Formula, Space group, System, Functional, Computed lowest direct bandgap [eV], observed
K2MgH2F2, I4/mmm, -, SCAN, 5.329, -
BaNa2S2, "P-3m1, trigonal", -, HSE06@PBE, 3.949, -
rock-salt OZn, -, "(001) face, 8.5 Å thick film", PBE+D3(BJ), 2.187, bulk OZn (P63mc): band gap = 3.44 eV (0 K)
marcasite FeS2, "Pnnm, orthorhombic", -, HSE, 2.757, -
O4SiTi, "Cmmm, orthorhombic", "(010) face, 6.3 Å thick film", HSE03, 2.696, -
InN, -, -, HSE06+D3(BJ), 0.750, band gap = 0.7 eV (approximate)
KSbSe2, "P2/c, monoclinic", "(001) face, 12.5 Å thick film", HSE06@PBE, 1.681, -
Au2S4W, "P-42m, tetragonal", "2D form, 3L", GGA-PBE, 1.058, -
2H-WSSe, P63mc, "sheet, 1 layer", HSE06@PBE, 2.346, "WSSe (alloy, P63/mmc): optical gap = 1.77 eV (1 layer, micro-photoluminescence peak)"
CdZnSe2, P3m1, "(11-20) surface, 8.3 Å film", HSE06@PBE, 2.662, "bulk CdZnSe2 (alloy, F-43m): band gap = 2.1 eV (experimental value quoted from Adachi's 2009 compilation)"
SnSiGe2, R3m, "(11-20) surface, 6.3 Å film, hydrogen-capped", GGA-PBE, 1.434, -
Ga6P3Sb2As, C2, -, HSE06@PBE, 1.055, -
rock-salt CaSe, "Fm-3m, cubic", "(001) face, 11.8 Å thick film", HSE06@PBE, 3.366, bulk CaSe (Fm-3m): smallest direct gap = 4.9 eV
FeSi-type RuSi, "P213, cubic", -, GGA-PBEsol, 0.317, band gap = 0.31 eV (activated resistivity)
BrIK2, "P4/mmm, tetragonal", "(110) face, 14.8 Å thick film", WC, 3.582, -
PtNiO4, C2/m, "sheet, 2 layers", PBE+D3(BJ), 0.497, -